Calculations on tetragonal Ca3SnF4 (P4/mmm) with r2SCAN+rVV10 yield a total magnetic moment per atom of 0.00 μB per atom.

With r2SCAN, of the electrons alone, at long wavelengths, we obtain for orthorhombic La2WO6 (Ccce) a refractive index (RI) of 2.016 and a Δn of 0.002.

Calculations on tetragonal Y6Ru2N3 (P4/mmm) with r2SCAN+rVV10 yield a largest principal value of the plasma frequency tensor of 4.44 eV and a plasma frequency anisotropy (ωp,max − ωp,min) of 3.24 eV.

With r2SCAN, from the Fermi surface, we obtain for tetragonal PdTl2 (I4/mcm) a mean plasma frequency of 5.10 eV.

With HSE06+D3, we obtain for triclinic K5(NO2)(OH)4 (P1) a V/N of 14.8 Å3/atom.

With PBEsol, from the optical spectrum, we obtain for tetragonal Mg2In (I41/amd) (wavelength: 300, thickness: 10) a plasma frequency of the Drude term of 6.77 eV.

With r2SCAN, we obtain for orthorhombic RbPb2Ta3O10 (Amm2) a formation energy from the elements of -2.61 eV atom⁻¹.

Calculations on Li2BeSi (P63/mmc) with PBEsol yield a phonon-limited resistivity along the most conductive direction at 300 K of 14.45 μΩ cm, a ρ_max/ρ_min over crystal directions of 3.99, a phonon-limited electrical resistivity at 77 K from the Ziman formula of 1.13 μΩ cm, a phonon-limited temperature coefficient of resistivity α (300 K) of 0.48 % per K, a τ_Drude(300 K) of 29.7 fs and a ħω_p (PBEsol) of 2.92 eV.

With r2SCAN, we obtain for monoclinic HfSn2O4 (P21/c) a V/N of 17.1 Å3/atom.

Calculations on tetragonal BaPbF4 (P4/mmm) with HSE06 yield a calculated VBM–CBM gap of 5.38 eV.

Calculations on RaBeO2 (Cmce) with r2SCAN yield a decomposition energy ΔEd (compound minus competing phases) of -43 meV per atom.

With r2SCAN+rVV10, we obtain for tetragonal Pd6TlTe2 (I4mm) a spectral bandwidth of optical hyperbolicity of 0.00 eV, a chroma C* of 1, a L* colour parameter of 83, an a* (CIE 1976 L*a*b*) of -1, a b* value of 1 and a lowest of the three principal plasma energies of 1.87 eV.

Experiment gives KAlF4 (Pnma) a volume of 14.95 Å³/atom (293 K, diffraction). Calculations on orthorhombic potassium tetrafluoroaluminate (Pnma) with r2SCAN yield a V/N of 14.8 Å3/atom.

With PBEsol, quasi-harmonic to first order, we obtain for tetragonal Mo2CuAl5 (P-4m2) an orientationally averaged linear TEC α at T = 300 K (GGA-PBEsol) of 8.9 ppm/K, an average linear thermal expansion coefficient from 300 to 1000 K calculated with PBEsol of 9.8 ppm/K, an average Grüneisen parameter at 300 K (PBEsol) of 1.61 and a (∂P/∂T)_V at 300 K from PBEsol of 4.06 MPa/K.

With at 0 K, r2SCAN, we obtain for triclinic LiWO2(PO4) (P1) a largest component of the clamped Pockels tensor of 12.77 pm/V, a constant-strain EO figure of merit n³r in the most favorable direction of 96.9 pm/V and a highest ratio of constant-strain n³r to relative permittivity along the field of 9.79 pm/V.

Experiment gives ScTe (P63/mmc) a volume of 24.71 Å³/atom (293 K, diffraction). With r2SCAN+rVV10, we obtain for ScTe (P4/nmm) a V/N of 25.1 Å3/atom.